DFT results

At the rev-vdW-DF2 level, a two-dimensional crystal of 1T-HfS$_2$ (3L) shows a theoretical smallest direct gap of 1.960 eV. According to r2SCAN0, a two-dimensional crystal of zinc tungsten oxide (ZnWO$_4$) in C2/c (2L) has a theoretical smallest direct gap of 5.952 eV. At the HSE06@PBE level, GeSiO$_4$(010) in Cmmm (6.1 Å thick film) shows a theoretical smallest direct gap of 4.232 eV. According to rVV10, a two-dimensional crystal of SnGeSb$_4$Se$_8$ in C2/m (1L) has a theoretical smallest direct gap of 0.770 eV. According to DFT-PBE, Mg$_2$SSe(11$\bar{2}$0) in R3m (8.3 Å thick film) has a theoretical smallest direct gap of 2.955 eV. According to r2SCAN+rVV10, GeBiSbTe₄ in R3m has a theoretical smallest direct gap of 0.316 eV. Experimentally, GeBiSbTe4 (trigonal, R-3m) has a band gap of 0.2 eV. According to hybrid DFT (HSE06), Ga$_4$AlP$_2$As$_3$ in R3m has a theoretical smallest direct gap of 1.962 eV. At the HSE06@PBE level, a (11$\bar{2}$0) slab of potassium mercury phosphide (K$_4$HgP$_2$) in R$\bar{3}$m (8.4 Å thick film) shows a theoretical smallest direct gap of 0.953 eV. At the PBE+D3(BJ) level, a two-dimensional crystal of Re$_3$S$_4$Cl in P$\bar{1}$ (2L) shows a theoretical smallest direct gap of 1.385 eV. At the PBE+D3(BJ) level, a (11$\bar{2}$0) slab of gallium aluminum arsenide (GaAl$_4$As$_5$) in R3m (6.1 Å thick film) shows a theoretical smallest direct gap of 0.401 eV. At the HSE06@PBE level, Cd$_2$HgS$_2$Se(010) in Cm (4.1 Å thick film) shows a theoretical smallest direct gap of 2.588 eV. According to GLLB-SC, rock-salt CaSe(001) (14.9 Å thick film) has a theoretical smallest direct gap of 4.363 eV. Experimentally, bulk CaSe (Fm-3m) has a smallest direct gap of 4.9 eV (at an unstated temperature). According to B3LYP, a two-dimensional crystal of berndtite (SnS$_2$) in P$\bar{3}$m1 (1L) has a theoretical smallest direct gap of 3.027 eV. Experimentally, bulk SnS2 (CdI2 type, P-3m1) has a smallest direct gap of 2.88 eV (single crystal, forbidden direct transitions, optical absorption). At the PBE0@PBE level, rhombohedral NaNbO$_3$(11$\bar{2}$0) in R3c (11.0 Å thick film) shows a theoretical smallest direct gap of 5.109 eV. When bulk NaNbO3 (Pbcm) is measured, the smallest direct gap is 4.45 eV (295 K, spectroscopic ellipsometry). At the DFT-PBEsol level, double perovskite Cs2AgInF6 in Fm-3m shows a theoretical smallest direct gap of 1.908 eV. According to PBE0@PBE, a (11$\bar{2}$0) surface slab of mercury zinc sulfide (Hg$_2$Zn$_3$S$_5$) (~8 Å thick, indexed on the ordered crystal's axes) has a theoretical smallest direct gap of 3.145 eV. According to HSE06@PBE, a sheet of 3R-MoS2 in R3m (2 layers) has a theoretical smallest direct gap of 2.144 eV. According to DFT-PBEsol, bromellite (BeO) has a theoretical smallest direct gap of 7.523 eV. Experimentally, it has a band gap of 10.6 eV. At the HSEsol level, Al$_3$As$_2$Sb(010) in Imm2 (18.6 Å thick film) shows a theoretical smallest direct gap of 1.684 eV. At the HSE06@PBE level, Cd$_2$ZnSSe$_2$(010) in Cm (6.3 Å thick film) shows a theoretical smallest direct gap of 2.527 eV. According to DFT-PBE, half-Heusler TiPtGe(110) (10.4 Å thick film) (remark: doubtful: the gap is so narrow that the bands may be crossed or inverted) has a theoretical smallest direct gap of 0.153 eV. According to DFT-PBE, a (11$\bar{2}$0) surface slab of cesium potassium bromide (CsKBr$_2$) (roughly 7 angstroms thick) has a theoretical smallest direct gap of 3.862 eV. According to DFT-PBE, La$_4$N$_2$S$_3$(100) in Pnnm (13.6 Å thick film) (remark: doubtful: the cells may differ in a second way, such as a distortion that only some of them made, so their differences needn't come from the stated change) has a theoretical smallest direct gap of 0.850 eV. At the HSE06@PBE level, the (010) surface of NaBiS2 in Fdd2 (8.7 Å film) shows a theoretical smallest direct gap of 1.325 eV. As measured, NaBiS2 (alloy, Fm-3m) has a band gap of 1.4 eV (nanostructure, optical absorption).